Calculated properties

| formula | space group | case | method | remark | result | experiment |
|---|---|---|---|---|---|---|
| ZrSiC2 | R3m | on the lattice of TiSiC2 | PBEsol | doubtful | mean electronic relative permittivity 15.71; long-wavelength refractive index (mean over directions) 3.963 | - |
| LiAgIn2Te4 | I-4 | - | PBEsol | doubtful | mean electronic relative permittivity 9.284 | - |
| calcite-type ScBO₃ | R-3c | shear strain of +3.6% between the [0001] and [1-100] directions | PBEsol | - | mean electronic relative permittivity 3.956; long-wavelength refractive index (mean over directions) 1.989 | unstrained ScBO3 (R-3c): refractive index 1.78 (at 589 nm, least principal value, handbook value in mineralogists' notation) |
| Al₃P₂Sb | P3m1 | with the lattice vectors of Ga₃P₂Sb | PBE | doubtful | mean electronic relative permittivity 9.613; long-wavelength refractive index (mean over directions) 3.100 | - |